Task: estimate the PBEsol result for the (001) alpha-Sn surface (10.0 Å film with H-terminated surfaces) (remark: doubtful: it includes the strain energy of another functional's geometry).
Answer: surface energy relative to the bulk and H2 molecules 0.595 J/m²

Task: estimate the r²SCAN+D3(BJ) result for the (010) monoclinic MgCdZnO3 surface (space group #8) (6.6 Å thick film).
Answer: calculated band gap 1.87 eV

Task: estimate the r²SCAN result for Co3NiAg4Cu8 (space group P3m1).
Answer: magnetic moment 0.43 μB/atom

Q: What does revPBE+D3 give for Sb2Se3 (space group Pnma) (remark: doubtful: the k-points may have missed a band edge, or a crossing of bands)?
A: The calculated widest gap near the Fermi level is 0.938 eV and the calculated gap between filled and empty levels is 0.938 eV.
Experimentally, it has a band gap of 1.2 eV (300 K).

Task: estimate the r²SCAN result for the B_C defect (site 1 of 3) in trigonal ZrTa5C6 (space group #164) (1 of 24 replaced).
Answer: density of states within about 0.4 eV of the Fermi level 0.275 states/eV per atom

Q: What does PBE give for the (11-20) trigonal ZnSiN2 surface (space group #156) (7.7 Å thick film)?
A: The surface energy is 0.97 J/m2.

Q: What does LDA give for the (10-10) trigonal MnFeTe2 surface (space group #164) (14.4 Å thick film)?
A: The magnetic moment is 1.22 μB/atom.

Q: What does optB86b-vdW give for the (11-20) rhombohedral ordered SnS0.5Se0.5 surface (space group #166) (8.3 Å thick film) (remark: doubtful: it includes the strain energy of another functional's geometry)?
A: The surface energy is 0.36 J/m2.

Task: estimate the PBEsol result for monoclinic Al5GaPN5 (space group #8).
Answer: mean distance from Ga to its 3 nearest neighbours 1.961 Å and mean distance from Al to its 3 nearest neighbours 1.926 Å

Task: estimate the SevenNet-0+D3(BJ) (machine-learned potential) result for cubic K3RbNa4Te4 (space group #215).
Answer: bulk modulus 15 GPa

Q: What does PBE give for the Ag_Au defect in half-Heusler ScAuSn (1 of 16 replaced)?
A: The calculated gap between filled and empty levels is 0.094 eV.

Q: What does r²SCAN+rVV10 give for the (100) monoclinic ordered Sn0.5Ge0.5 surface (space group #12) (5.4 Å thick film)?
A: The work function is 4.25 eV.

Task: estimate the PBEsol result for BaCo2As2 (space group I4/mmm).
Answer: density of states within about 0.2 eV of the Fermi level 0.884 states/eV per atom, spin polarisation near the Fermi level 26.66 % and largest spin moment on one atom 0.317 μB

Q: What does PBEsol give for monoclinic Mg4Zn3O7 (space group #8)?
A: The lattice constant a is 13.04 Å, the lattice constant b is 3.001 Å and the lattice constant c is 7.338 Å.

Task: estimate the PBE result for the (001) monazite-type SrCrO4 surface (10.3 Å thick film) (remark: doubtful).
Answer: electron affinity 4.99 eV

Q: What does PBEsol give for the (100) orthorhombic La3Pb7 surface (space group #65) (4.8 Å thick film)?
A: The mean distance to the nearest neighbour is 3.256 Å, the distance between the film's outermost nuclei is 3.155 Å and the shortest distance between two atoms is 3.055 Å.

Q: What does PBE give for the (110) tetragonal CoPtAl2 surface (space group #123) (8.5 Å thick film)?
A: The mean distance to the nearest neighbour is 2.491 Å, the distance between the film's outermost nuclei is 6.506 Å and the shortest distance between two atoms is 2.383 Å.

Task: estimate the PBEsol result for monoclinic NbTaTi2O8 (space group #12).
Answer: magnetic moment 0.08 μB/atom

Q: What does PBEsol give for the (10-10) trigonal Ga3ScAl2N6 surface (space group #157) (4.8 Å thick film)?
A: The mean distance to the nearest neighbour is 1.855 Å, the distance between the film's outermost nuclei is 3.434 Å and the shortest distance between two atoms is 1.796 Å.

Q: What does r²SCAN give for the (11-20) rhombohedral ordered SnSe0.5Te0.5 surface (space group #166) (4.3 Å thick film)?
A: The electron affinity is 3.64 eV.

Task: estimate the PBEsol result for the (11-20) surface of CdHgSTe (space group R3m) (8.7 Å film).
Answer: mean distance to the nearest neighbour 2.554 Å, distance between the film's outermost nuclei 7.478 Å and shortest distance between two atoms 2.464 Å

Task: estimate the r²SCAN result for Cl substituting for C in Zr2CSn MAX phase (space group P63/mmc) (1 in 8).
Answer: lattice constant a 3.391 Å, lattice constant c 14.76 Å, mean distance from the doped site to its 6 nearest neighbours 2.509 Å and change in volume per atom 1.601 %

Q: What does LAK give for the Co_Ru defect in fcc Ru (1 of 27 replaced)?
A: The density of states within about 0.4 eV of the Fermi level is 1.102 states/eV per atom.

Q: What does LDA give for the (100) orthorhombic AgCuS surface (space group #63) (3.9 Å thick film)?
A: The calculated smallest direct gap is 2.452 eV.
When bulk AgCuS (room-temperature orthorhombic (beta), Cmc21) is measured, the band gap is 0.9 eV (optical diffuse reflectance).

Q: What does r²SCAN+D3(BJ) give for the Ge_In defect in tetragonal YSc2InN4 (space group #119) (biaxial ε_∥ = -0.75% on (001), doping level 1/5)?
A: The substitution energy is 1.64 eV.

Q: What does vdW-DF-C09 give for the (001) B1 CsCl surface (3.4 Å thick film)?
A: The surface energy is 0.25 J/m2.

Q: What does MACE-MPA-0 (machine-learned potential) give for orthorhombic VNbS4 (space group #65)?
A: The volume is 19.0 Å³/atom.

Q: What does r²SCAN+D3(BJ) give for a sheet of HfSnSe2Te2 (space group Pm) (2 layers)?
A: The mean distance to the nearest neighbour is 2.734 Å, the height between the outermost atoms is 10.16 Å and the mean spacing of the layers is 6.660 Å.

Task: estimate the r²SCAN result for the (11-20) trigonal MgZnSSe surface (space group #156) (8.1 Å thick film).
Answer: electron affinity 3.28 eV

Task: estimate the WC result for D03 Fe3Ni (remark: doubtful: it includes the strain energy of another functional's geometry).
Answer: energy of mixing from Fe and Ni in the Im-3m structure 32.42 meV/atom

Task: estimate the PBE result for the (110) orthorhombic Fe3CoB2 surface (space group #42) (5.4 Å thick film).
Answer: magnetic moment 1.28 μB/atom

Task: estimate the PBEsol result for rhombohedral In2NSb (space group #160).
Answer: formation energy 0.28 eV/atom